Q: What does DFT (PBEsol) give for Na2AcYTe3S (space group Pm)?
A: The volume is 31.5 Å³/atom.

Experiment gives MgAg3 (Pm-3m) a volume of 17.34 Å³/atom (diffraction).
Q: What does SevenNet-0 (machine-learned potential) give for MgAg3 (space group Pmmm)?
A: The volume is 18.2 Å³/atom.

Q: What does TM give for FrAgCu2Se2 (space group C2/m)?
A: The theoretical smallest direct gap is 1.476 eV.

Q: What does PBEsol+SOC give for CdSe (space group Fm-3m) (-2.4% biaxial strain in the (110) plane)?
A: The density of states within about 0.2 eV of the Fermi level is 0.290 states/eV per atom and the mean Fermi velocity is 4.080 10⁵ m/s.

Q: What does DFT-LDA give for TiSe2 (titanium diselenide) (space group P63mc)?
A: The lowest optical phonon at the zone centre (negative if imaginary) is 22.38 cm⁻¹.

Task: estimate the BEEF-vdW result for CdWN2 (space group P63mc).
Answer: formation energy -0.02 eV/atom

Q: What does r2SCAN meta-GGA give for MgOsO4 (space group Pnc2) (remark: doubtful)?
A: The lattice constant c is 5.554 Å.

Q: What does r2SCAN meta-GGA give for TaMo4CN4 (space group P3m1)?
A: The resistivity from phonons at 300 K (in the basal plane) is 35.11 μΩ cm, the resistivity from phonons at 300 K (along c) is 46.36 μΩ cm, the electron-phonon coupling constant λ is 0.954 and the electrons' mean free path at 300 K is 3.806 nm.

Task: estimate the PET-OMat-S (machine-learned potential) result for BeZnGe2N4 (space group I-4) (remark: without LO-TO splitting).
Answer: highest zone-center phonon 725 cm-1

Q: What does PBEsol+D3(BJ) give for MgZn2Sb2 (space group P-3m1)?
A: The density of states within about 0.2 eV of the Fermi level is 0.187 states/eV per atom.

Task: estimate the r2SCAN meta-GGA result for Ba2In2O5 (space group P4/mmm) (remark: without LO-TO splitting).
Answer: highest zone-center phonon 713 cm-1

Task: estimate the MACE-MPA-0+D3(BJ) (machine-learned potential) result for Li4Zn4As3P (space group Cm).
Answer: bulk modulus 71 GPa

Q: What does HSE06 hybrid DFT give for CsYCdBr6 (space group P312)?
A: The volume is 41.5 Å³/atom.

Q: What does PET-OMat-S (machine-learned potential) give for In2Bi3SbTe2 (space group P1)?
A: The bulk modulus is 21 GPa.

Q: What does r2SCAN meta-GGA give for Li2HgSiSe2Te2 (space group Fmm2)?
A: The volume is 27.3 Å³/atom.

Task: estimate the vdW-DF result for Re3S4SeTe (space group Cm).
Answer: density of states within about 0.4 eV of the Fermi level 0.418 states/eV per atom

Q: What does r2SCAN meta-GGA give for Ta5Pt (space group Cmmm) (on the lattice of V5Pt)?
A: The density of states within about 0.2 eV of the Fermi level is 0.491 states/eV per atom.

Task: estimate the r2SCAN meta-GGA result for YHf2Al6 (space group P6/mmm).
Answer: formation energy -0.42 eV/atom

Q: What does DFT (PBEsol) give for Sc2CH2 (space group P-3m1)?
A: The volume is 10.5 Å³/atom.

Experimentally, unstrained SiS2 (I-42d) has a volume of 21.34 Å³/atom (diffraction).
Q: What does DFT (PBEsol) give for tetragonal SiS2 (space group I-42d) (+1.6% biaxial strain in the (110) plane)?
A: The volume is 22.0 Å³/atom.

Task: estimate the vdW-DF2 result for ZrW2S6 (space group C2/m).
Answer: volume 22.1 Å³/atom

Task: estimate the MS-PBEl result for Cd2Sn2SeTe3 (space group R3m).
Answer: density of states within about 0.2 eV of the Fermi level 0.138 states/eV per atom

Experimentally, unstrained NiSi (Pnma) has a band gap of 0 eV (metallic, no gap).
Task: estimate the HSE06 hybrid DFT result for MnP-type nickel monosilicide (space group Pnma) (-2% uniaxial strain along [100]).
Answer: theoretical band gap 0.00 eV

Task: estimate the PET-OMat-S (machine-learned potential) result for HfCoNiSi3 (space group R3m).
Answer: elastic constant C44 43.18 GPa, Poisson's ratio (Hill average) 0.339, longitudinal speed of sound in a polycrystal 5.532 km/s, transverse speed of sound in a polycrystal 2.729 km/s and elastic Debye temperature 373.2 K